DFT (PBEsol) run on Ti2FeIr2PdAl2 (space group P-4m2, tetragonal) finished: volume = 14 Å³ per atom
rev-vdW-DF2 run on ordered In0.4Ga0.4Al0.2Sb (space group R3m, rhombohedral) finished: volume = 32 Å³ per atom
r2SCAN meta-GGA run on SnHfO4 (space group Pmn2_1, orthorhombic) finished: volume = 12 Å³ per atom
HSE06 hybrid DFT run on RbSnAs (space group P3m1, trigonal) finished: volume = 34 Å³ per atom
DFT-LDA run on BaZn3Al4 (space group P4/mmm, tetragonal) finished: volume = 19 Å³ per atom
r2SCAN meta-GGA run on RbNbS3 (space group Cmc2_1, orthorhombic) finished: volume = 27 Å³ per atom
r2SCAN meta-GGA run on mercuric oxide (space group R3m, rhombohedral) finished: volume = 17 Å³ per atom; vs experiment: HgO (Imm2): volume 16.13 Å³/atom (diffraction)
DFT (PBEsol) run on CdMg3ZnS2Te3 (space group Cm), -1.6% biaxial strain in the (001) plane finished: volume = 27 Å³ per atom